Simulation summary

Crystal; Symmetry; System; Functional; Remark; Result; expt.
Cd1 Mg1 O3 Zn1; Cm, no. 8; -; r2SCAN; doubtful; "one-third of the trace of the high-frequency dielectric tensor 4.262; n_avg (long-wavelength limit, mean over directions) 2.064"; -
(112̄0) Cd3 Hg1 Se1 Te3 surface; R3m, no. 160; thickness t = 9.1 Å; PBE; -; EA 3.78 eV; -
epsilon-InSe; P6̄m2, no. 187; neutral In vacancy defect (site 2 of 2), supercell of 32 atoms; PBEsol+D3; doubtful: the moment doesn't fit the electron count, so bands are partly filled on this k-mesh; theoretical energy gap between occupied and unoccupied states 0.000 eV; -
Bi2 Sb2 Se3 Te3; Cm, no. 8; -; PBE+D3(BJ); -; E_f -0.23 eV atom⁻¹; -
Cd1 Pb1 S1 Se1; R3m, no. 160; neutral interstitial O, supercell of 28 atoms; HSE06@PBE; -; "theoretical widest band gap in the vicinity of the Fermi level 1.195 eV; theoretical energy gap between occupied and unoccupied states 1.195 eV"; -
BPS4; I-4; (100) surface, 7.9 Å film; PW91; -; theoretical lowest direct bandgap 2.157 eV; bulk BPS4 (alloy, Ibam): band gap = 3.3 eV (UV-vis-NIR spectroscopy)
Al3 Sb3 Zr10; P6̄2m, no. 189; Zn atom occupying an Al lattice site, site fraction 1/6; PBE; -; ΔE_sub 0.60 eV; -
O6 Pb1 Sn1 Ti1 Zr1; R3m, no. 160; -; PBEsol; -; "one-third of the trace of the high-frequency dielectric tensor 7.001; n_avg (long-wavelength limit, mean over directions) 2.646; birefringence (n_e − n_o) -0.151"; -
CrFeO3; R-3; Cd substituting for Fe, 1 in 8; r2SCAN; doubtful; ΔE_sub 1.95 eV; -
(110) In1 N3 Sc2 surface; I4/mmm, no. 139; thickness t = 6.7 Å; LDA; -; EA 3.00 eV; -
CoFe; Pm-3m; -; LDA; -; "D(E) averaged from about 0.2 eV below to about 0.2 eV above E_F 0.893 states/eV per atom; spin polarization near the Fermi level -69.62 %; largest atomic spin magnetic moment 2.526 μB"; ordered moment = 2.9 μB (for Fe, ordered alloy, neutron diffraction and magnetometer)
zinc-blende SiC; -; -; PBE0@PBE; -; theoretical bandgap energy 2.91 eV; band gap = 2.2 eV (β (cubic, diamond-type))
Cu1 In2 O4; Fd3̄m, no. 227; neutral Cu vacancy defect, supercell of 28 atoms; PBE; -; "D(E) averaged from about 0.4 eV below to about 0.4 eV above E_F 0.562 states/eV per atom; spin polarization near the Fermi level -65.17 %; net magnetic moment of the simulation cell (spin only) 5 μB; largest atomic spin magnetic moment 0.806 μB"; -
Ba2HfO4; I4/mmm; (001) surface, 20.3 Å film; PBE; -; specific surface energy 0.48 J m⁻²; -
C1 Ge1 Si2; P3m1, no. 156; neutral C antisite on the Ge site (site 1 of 2), supercell of 32 atoms; PBEsol; -; D(E) averaged from about 0.4 eV below to about 0.4 eV above E_F 0.195 states/eV per atom; -
MoS2; -; In substituting for Mo in a sheet, 1 in 12; PBE; doubtful: the moment doesn't fit the electron count, so bands are partly filled on this k-mesh; "net magnetic moment of the simulation cell (spin only) 1.5 μB; largest atomic spin magnetic moment 0.161 μB"; -
β-Ge₃N₄; P6₃/m, no. 176; -; HSE06; -; theoretical bandgap energy 3.52 eV; -
Al; Fm-3m; (110) surface, 8.5 Å film; WC; -; theoretical bandgap energy 0.00 eV; bulk Al (Fm-3m): band gap = 0 eV (a metal, no gap)
C1 Ge7; P4̄3m, no. 215; As atom occupying a C lattice site, site fraction 1/4; r2SCAN; -; D(E) averaged from about 0.4 eV below to about 0.4 eV above E_F 0.107 states/eV per atom; -
Cu2 Sb2 Sr1; P4/nmm, no. 129; -; r2SCAN; -; D(E) averaged from about 0.2 eV below to about 0.2 eV above E_F 0.309 states/eV per atom; -
InVSe4; P2/m; -; LDA; -; magnetization M 0.05 μ_B/atom; -
C1 Sn1; P3m1, no. 156; -; PBE; -; atomic volume 16.9 Å³ per atom; -
Cd1 Te2 Zn1; P3m1, no. 156; -; PBEsol; -; E_f -0.36 eV atom⁻¹; -
HgZn4S5; R3m; -; PBEsol; -; "unit cell dimension a 3.843 Å; lattice constant c 47.62 Å; ρ 5.091 g/cc; average distance from each atom to its closest neighbor 2.333 Å; shortest interatomic contact 2.301 Å"; -